compound	symmetry	case	functional	remark	result	experiment
cubic PdAuInSb	F-43m, cubic	-	DFT (LDA)	-	ΔH_f 0.09 eV per atom	-
GaAl2B2As5	Imm2	-	MACE-MPA-0+D3(BJ) (machine-learned potential)	-	lowest zone-center optical phonon frequency (negative if imaginary) 64.15 cm^-1	-
orthorhombic B5Sb3As2	Imm2, orthorhombic	-	DFT (r2SCAN)	-	calculated minimum direct band gap 0.912 eV	-
CaAg5	P6/mmm	-	AM05	without LO-TO splitting	ω_max(Γ) 224 cm^-1	-
orthorhombic ScB2N3	Fmm2, orthorhombic	-	DFT (LDA)	-	volume 11.1 Å3/atom	-
zinc-blende gallium nitride	-	biaxially strained by -2.4% in the (001) plane	DFT (PBEsol)	without LO-TO splitting	ω_max(Γ) 563 cm^-1	unstrained GaN (F-43m): highest zone-centre phonon 552 cm⁻¹
orthorhombic AgAuCu2	Pmm2, orthorhombic	-	SevenNet-0 (machine-learned potential)	-	G_H 25.51 GPa; E_Hill 71.33 GPa; Poisson's ratio (Voigt–Reuss–Hill average) 0.398; longitudinal sound velocity v_l (polycrystalline) 3.582 km/s; polycrystalline shear wave velocity 1.473 km/s; Debye characteristic temperature from elastic data 200.1 K	-
orthorhombic MnGeO4	Cmmm, orthorhombic	-	SevenNet-l3i5 (machine-learned potential)	not the ground state	lowest zone-center optical phonon frequency (negative if imaginary) 135.2 cm^-1	-
SrPbF4	P4/mmm	-	DFT (r2SCAN)	doubtful: it includes the strain energy of another functional's geometry	ΔH_f -3.46 eV per atom	-
Ni8Ge3Si	Pmm2	-1.5% uniaxial strain along [010]	DFT (PBEsol)	-	volume 11.1 Å3/atom	-
orthorhombic TaTiSi4	F222, orthorhombic	biaxially strained by -1% in the (010) plane	DFT (r2SCAN)	-	unit cell dimension a 4.739 Å; lattice constant b 8.324 Å; c-axis length 8.502 Å; density 6.755 g/cm^3; average distance from each atom to its closest neighbor 2.512 Å; min. Si–1NN distance 2.490 Å	-
trigonal TiSrI2	P-3m1, trigonal	in the unit cell of SrZrI2	DFT (LDA)	-	magnetic moment 0.06 μ_B/atom	-
orthorhombic Zn3V4Ti	Ibam, orthorhombic	-	DFT (PBE)	-	unit cell dimension a 9.868 Å; lattice constant b 9.893 Å; c-axis length 4.685 Å	-
tetragonal Pb2Mn2Ca	I4/mmm, tetragonal	magnetic moments reversed on every other (100) plane	WC	-	magnetic moment 0.00 μ_B/atom	-
cubic gallium antimonide	Pa-3, cubic	-	rev-vdW-DF2	-	density 5.929 g/cm^3; average distance from each atom to its closest neighbor 2.663 Å; unit cell dimension a 7.542 Å; shortest interatomic distance involving Ga 2.663 Å	GaSb (cubic, F-43m): density 5.61 g/cm³
BiSbS3	-	freestanding sheet, +1.5% in-plane uniaxial strain perpendicular to the shortest lattice vector, other dimensions fixed	HSE06@PBE	doubtful	ionization energy 6.37 eV	-